Within SCAN, Na2HgGeO4 (Pmm2) (at 4.5 GPa) (remark: doubtful: so small a gap may close between the k-points) is found to have a computed band-gap energy of 0.10 eV. Within PBE, Zr2GeSiO8 (I-4) (remark: doubtful: it includes the strain energy of another functional's geometry) is found to have an E_f of -2.73 eV per atom. Within rev-vdW-DF2, Al3B3N5P (Amm2) is found to have a N(E) within ~0.4 eV of E_F of 0.105 states/eV per atom. 2H-silicon carbide (P63mc) (+0.75% (0001) biaxial strain) was studied in r2SCAN (remark: without LO-TO splitting), where its highest-frequency Γ mode without LO–TO splitting equals 839 cm-1. When unstrained SiC (3C (zinc blende), F-43m) is measured, the highest zone-centre phonon is 797.5 cm⁻¹ (292 K, FTIR reflectance). bcc titanium (at 6 GPa) was studied in PBE, where its computed band-gap energy equals 0.00 eV. Experimentally, Ti (β (bcc), Im-3m) at ambient pressure has a band gap of 0 eV (metallic, no gap). Within PBE, Ni2HfSb (P63/mmc) is found to have a mean atomic volume of 15.9 Å³/atom. Within PBEsol, NiFe2MnGe2 (P3m1) is found to have a N(E) within ~0.2 eV of E_F of 0.866 states/eV per atom, a spin polarisation near the Fermi level of -26.87 % and a maximum site-projected spin moment of 2.597 μB. Ca3AsSb (Pm-3m) (uniaxial strain ∥ [110]: +1.2%) was studied in PET-OMat-S (machine-learned potential), where its softest optical mode frequency at q = 0 (negative if unstable) equals -59.78 cm-1. AlGa2N3 (P3m1) (+1.5% (0001) biaxial strain) was studied in PBEsol (remark: without LO-TO splitting), where its highest-frequency Γ mode without LO–TO splitting equals 734 cm-1. Within r2SCAN, 6R-calcium digermanide (R-3m) is found to have an elastic constant C44 of 44.25 GPa, a Hill-averaged Poisson ratio of 0.220, an isotropic aggregate V_P of 4.983 km/s, a shear sound speed (polycrystalline) of 2.986 km/s and a Debye characteristic temperature from elastic data of 343.7 K. β-tin Si (I41/amd) was studied in GFN1-xTB (tight binding) (remark: without LO-TO splitting), where its highest-frequency Γ mode without LO–TO splitting equals 298 cm-1. In the lab, Si (Fd-3m) shows a highest zone-centre phonon of 520 cm⁻¹ (Raman scattering). Within PBE, a freestanding sheet of MoTaSe4 (in-plane uniaxial ε = -3%, ⊥ shortest lattice translation) (remark: without LO-TO splitting) is found to have a highest-frequency Γ mode without LO–TO splitting of 310 cm-1. Within PBEsol, In2AgNaS4 (C2/m) is found to have an average electron effective mass of 0.15 m0. Within PBE, EuTe (europium telluride) (Fm-3m) (uniaxial strain ∥ [111]: +1%) is found to have a magnetic moment per atom of 3.49 μ_B/atom. A freestanding sheet of GaSbSe2Te was studied in LDA (remark: doubtful: the gap is so narrow that the bands may be crossed or inverted), where its computed band-gap energy equals 0.03 eV. Within PBE, Au2ClBr (I41md) (-3.6% equibiaxial strain in (001), other strain components zero) is found to have a computed band-gap energy of 1.93 eV.